Calculated properties

Formula	Space group	System	Method	Remark	Total magnetic moment per atom [μB per atom]	experimental value
L10 iron platinum	P4/mmm	-	DFT-PBEsol	-	1.61	net moment = 1.7 μB/atom
Ca3Fe2PbO9	P-3m1	-	HSE12s	doubtful: it relaxed to a cell whose proportions differ from the given one's by over 8%	0.53	-
Fe-Ru-Al compound Fe2RuAl3	P4/mmm	-	AM05	-	0.27	-
sodium nickel oxide Na2NiO2	P-3m1	-	TASK	-	0.27	-
VInSbF6	P3	-1% biaxial strain in the (0001) plane	PBEsol+U+SOC	-	0.33	-
cobalt gallium selenide CoGa2Se4	I-42m	-1.5% (001) biaxial strain	DFT (LDA)	-	0.00	-
Mo-Co compound MoCo3	I4/mmm	-	DFT (LDA)	-	0.27	-
EuLaPd2Sb2	P-3m1	-	DFT-HSE06	-	1.16	-
Mn6MgSe5Te2	R3m	constrained to the MgZn6Se5Te2 lattice	DFT-HSE06	-	2.14	-
Ni-Ir-Co compound NiIr3Co4	C222	-	DFT-PBEsol	-	0.69	-
Ir-Pt-Ni compound IrPt2Ni	Pmmm	-	PBEsol+SOC	-	0.03	-
cesium iron fluoride CsFeF6	R-3m	constrained to the CsOsF6 lattice	DFT-r2SCAN	-	0.38	-
Sr-Co-Ir-Au compound Sr8CoIrAu2	I4/mmm	-	HSEsol	-	0.15	-
Mn-Fe-Sn compound Mn2FeSn	F-43m	-	PBEsol+SOC	-	1.99	Mn2FeSn (alloy, P63/mmc): saturation moment per atom = 1.045 μB (5 K, neutron powder diffraction)
Mn-Ir-Rh-Sn compound MnIrRhSn	Pmmm	-	WC	not the ground state	1.06	-
yttrium titanium gallium germanide Y4Ti4Ga3Ge	I4mm	-	DFT-r2SCAN	doubtful	0.29	-